Compound & Space group & System & Functional & Remark & Result & measured \\
\hline
TaNbCl$_6$Br$_2$ & C2, #5 & - & HSE06+D3 & - & volume 27.1 Å3/atom & - \\
MgBe2Zn2S5 & R3m & (11-20) surface, 3.7 Å film & r2SCAN & - & specific surface energy 0.36 J/m2 & - \\
WMo2S3Se3 & P3m1 & neutral Se vacancy (site 2 of 3), 36-atom cell & HSE06+D3(BJ) & - & computed widest band gap in the vicinity of the Fermi level 0.672 eV; computed E$_{LUMO}$ − E$_{HOMO}$ 0.672 eV & - \\
Fr$_2$PtH$_2$ & I4/mmm, #139 & Co substituting for Pt (Co$_{\mathrm{Pt}}$), 1 in 5 & HSE06 & doubtful & computed widest band gap in the vicinity of the Fermi level 0.911 eV & - \\
Mg6AgAl & I4/mmm & (100) surface, 11.2 Å film & HSE06 & - & computed E$_g$ 0.00 eV & - \\
antifluorite lithia & - & - & PBEsol & - & volume 8.0 Å3/atom & volume = 8.19 Å³/atom (diffraction) \\
ZrCo$_2$Zn & P4/mmm, #123 & Cd substituting for Zn (Cd$_{\mathrm{Zn}}$), 1 in 8 & HSE06 & - & substitutional energy 0.90 eV & - \\
ThCl$_4$ (thorium(IV) chloride) & I4$_1$/a, #88 & (110)-oriented surface, 9.1 Å film & PET-OMat-S (machine-learned potential) & - & specific surface energy 0.11 J/m2 & - \\
(100) ZrTiAs surface & I4/mmm, #139 & 3.7 Å film & PBEsol & - & work function Φ 3.74 eV & - \\
Cu3AgAu4O8 & Pm & - & rev-vdW-DF2 & - & average nearest-neighbor distance around Ag (CN = 2) 2.076 Å; average nearest-neighbor distance around Cu (CN = 2) 1.875 Å & - \\
AuCu$_4$Ag$_2$In$_2$ & C2/m, #12 & - & LDA & doubtful: it includes the strain energy of another functional's geometry & enthalpy of formation 0.01 eV atom⁻¹ & - \\
B8 barium monoxide & - & As substituting for O (As$_{\mathrm{O}}$), 1 in 24 & r2SCAN & doubtful: two programs disagree under PBEsol & max. atomic spin moment m$_s$ 0.577 Bohr magnetons & - \\
(100) CaIrNiP$_2$ surface & I$\bar{4}$m2, #119 & 3.9 Å film & LDA & doubtful: it includes the strain energy of another functional's geometry & specific surface energy 1.27 J/m2 & - \\
(010) Ti$_5$WGe$_2$Si$_2$ surface & Cmmm, #65 & 6.5 Å film & HSE06 & - & computed E$_g$ 0.00 eV & - \\
SrAgCrSe$_3$ & P2$_1$/m, #11 & - & r²SCAN+rVV10 & - & max. atomic spin moment m$_s$ 3.106 Bohr magnetons & - \\
Ti3B4 & Immm & (010) surface, 8.1 Å film & LDA & - & DOS within ~0.2 eV of E$_F$ 0.654 states/eV per atom & - \\
beta-bismuth niobate & - & Pt substituting for Nb (Pt$_{\mathrm{Nb}}$) (site 1 of 2), 1 in 4 & HSE06 & doubtful: it includes the strain energy of another functional's geometry & substitutional energy 9.77 eV & - \\
(010) BaMg$_2$S$_3$ surface & Immm, #71 & 7.7 Å film & WC & - & VBM depth below vacuum 4.16 eV & - \\
(010) MoPt2-type WPt$_2$ surface & - & 5.9 Å film & SevenNet-l3i5 (machine-learned potential) & - & specific surface energy 2.39 J/m2 & - \\
ZrTi$_3$Se$_8$ & - & neutral Ti monovacancy (V$_{\mathrm{Ti}}$) in a sheet, 36-atom cell & PBEsol & doubtful: the moment doesn't fit the electron count, so bands are partly filled on this k-mesh & cell spin magnetic moment 1.5 Bohr magnetons; max. atomic spin moment m$_s$ 0.251 Bohr magnetons & - \\
CaCu$_4$In$_8$ & C2/m, #12 & neutral In monovacancy (V$_{\mathrm{In}}$) (site 4 of 4), 26-atom cell, from the pure elements & r²SCAN+D4 & - & ΔE$_f$ -0.05 eV & - \\
(100) Ca$_2$ZrO$_4$ surface & Pbam, #55 & 14.2 Å film & PBEsol & - & computed smallest valence-to-conduction band gap at the same k-point 2.778 eV & - \\
PtCu$_6$ & I4/mmm, #139 & - & PET-OMat-S (machine-learned potential) & - & arithmetic mean of the Voigt and Reuss shear moduli 48.80 GPa; Young's modulus E in the Hill approximation 132.4 GPa; elastic modulus C$_{11}$ 221.1 GPa; elastic modulus C$_{12}$ 110.2 GPa; elastic modulus C$_{13}$ 144.2 GPa; elastic modulus C$_{33}$ 159.2 GPa & - \\
Y$_2$ScZr$_3$N$_6$ & C2/m, #12 & neutral Zr-on-Y antisite defect (Zr$_{\mathrm{Y}}$), 36-atom cell, from the pure elements & PBEsol & - & ΔE$_f$ -0.07 eV & - \\
(001) Ir$_3$Co$_4$ surface & I4/mmm, #139 & 12.2 Å film & r2SCAN & - & DOS within ~0.2 eV of E$_F$ 1.063 states/eV per atom; DOS spin polarization near E$_F$ -60.81 %; max. atomic spin moment m$_s$ 2.134 Bohr magnetons & - \\
Co4Ni5 & I4/mmm & (100) surface, 7.4 Å film & MACE-MPA-0 (machine-learned potential) & - & specific surface energy 2.68 J/m2 & - \\
Ti$_2$NbSi$_2$ & P4/mbm, #127 & neutral Nb monovacancy (V$_{\mathrm{Nb}}$), 30-atom cell & PBEsol & - & DOS within ~0.4 eV of E$_F$ 0.603 states/eV per atom & - \\
(11$\bar{2}$0) CoNiCu$_2$ surface & R3m, #160 & 3.7 Å film & r2SCAN & - & specific surface energy 2.16 J/m2 & - \\
As$_4$Se$_3$ (tetraarsenic triselenide) & R$\bar{3}$m, #166 & - & r²SCAN+D3(BJ) & - & computed E$_{LUMO}$ − E$_{HOMO}$ 0.000 eV & - \\
InSn$_5$ & Cmmm, #65 & - & r2SCAN & - & volume 27.2 Å3/atom & - \\
Zn$_3$V$_2$O$_8$ (zinc orthovanadate) & R$\bar{3}$m, #166 & - & HISS & - & elastic modulus C$_{33}$ 260.2 GPa; elastic modulus C$_{44}$ 56.35 GPa; Γ-point frequency of the computational cell's topmost phonon branch 934.3 1/cm; ν (Hill average) 0.327; isotropic aggregate V$_P$ 6.579 km/s; v$_t$ (polycrystal) 3.333 km/s & - \\
Mn2Zn5 & C2/c & (100) surface, 11.7 Å film & PBEsol & not the ground state & magnetic moment per atom 0.80 μB/atom & - \\